Simulation summary

r2SCAN+rVV10 gives AgCoP2Se6 in P-31c an E_f of -0.2 eV per atom. r2SCANh gives SrMgH4 in Cmc2_1 a theoretical electronic band gap of 3.8 eV. r2SCAN+U predicts that Ca2CrVO6 in Ima2 has an E_f of -2.8 eV per atom. HSEsol gives AgBr2 in C2/m a theoretical E_g^dir of 1.34 eV, a density ρ of 4.97 g cm⁻³ and an energy above the lowest-energy combination of other phases of 53 meV atom⁻¹. r2SCAN meta-GGA predicts that Ni2O3 in R-3 has a maximum on-site magnetic moment of 1.47 Bohr magnetons, a μ_0M_s of 0.00 T and a FM stabilisation energy against the most favourable competing order of -19 meV per magnetic atom. r2SCAN meta-GGA predicts that Sr2Lu4ZnO9 in C2/m has a magnetization M of 0.0 μB per atom. r2SCAN meta-GGA predicts that ScRhBi in Pnma has a volume of 21 A^3/atom. r2SCAN meta-GGA gives Li2MnOSe in P4/mbm a magnetization M of 0.0 μB per atom. PBEsol+DMFT at 600 K predicts that Mn4SiO6 in I-4 (double counting: following, kelvin: 600) has a magnetic-ion character at the poorer band edge in DMFT, set to 0 if gapless or if a wide band determines the gap of 0.0 %. r2SCAN meta-GGA predicts that BaBPO5 in P3_121 has a volume of 13 A^3/atom. Measurements on it find a volume of 12.75 Å³/atom (diffraction). HSE06 hybrid DFT gives TiFeOsSi in F-43m a theoretical E_g^dir of 2.10 eV. DFT (PBE) gives LaMnSbO in P4/nmm a magnetization M of 0.0 μB per atom. r2SCAN meta-GGA predicts that Sc4Sn3S12 in P2/m has a density ρ of 3.51 g cm⁻³ and a cohesion energy of 4.55 eV per atom. r2SCAN meta-GGA predicts that CaC2 in P3_121 has an E_f of -0.1 eV per atom. As measured, CaC2 (I4/mmm) has a formation enthalpy of -0.21 eV/atom (298 K, literature experimental value). r2SCAN+rVV10 gives Lu8B18O27Cl24 in R3 a volume of 18 A^3/atom. r2SCAN meta-GGA predicts that TmTaO4 in P2/c has an E_f of -3.6 eV per atom. HSE06 hybrid DFT gives Li7N2F in R-3m a magnetization M of 0.0 μB per atom. DFT (PBE) predicts that Er3Mo2B10 in P2/m has a density ρ of 8.23 g cm⁻³, an energy above the lowest-energy combination of other phases of 65 meV atom⁻¹ and a total DOS at the Fermi energy of 0.26 per eV per atom. r2SCAN meta-GGA predicts that TlSrI3 in R3c has an ion-clamped dielectric constant (r²SCAN) of 3.78. PBEsol, harmonic gives ScCoGeH2 in P-6m2 a lowest zone-centre optic phonon wavenumber calculated with PBEsol (negative when imaginary) of -304 1/cm, a PBEsol maximum zone-center phonon frequency without the nonanalytic term of 1999 1/cm, a minimum phonon wavenumber over wave vectors that double the unit cell (DFT-PBEsol, negative when imaginary) of -310 1/cm, a largest imaginary phonon frequency from PBEsol (shown as negative, 0 if none) of -310 1/cm and a PBEsol highest phonon frequency ω_max of 1999 1/cm. r2SCAN+rVV10 gives Ag2TiSe3 in Cmc2_1 a magnetization M of 0.0 μB per atom. r2SCAN+U gives CsVTcO5 in P2_1/m a volume of 15 A^3/atom. r2SCAN+rVV10 predicts that Ca3La2Sb4 in P-3m1 has a density ρ of 4.44 g cm⁻³ and a cohesion energy of 4.10 eV per atom. r2SCAN meta-GGA gives Mg2TeO5 in C2/c an E_f of -2.1 eV per atom.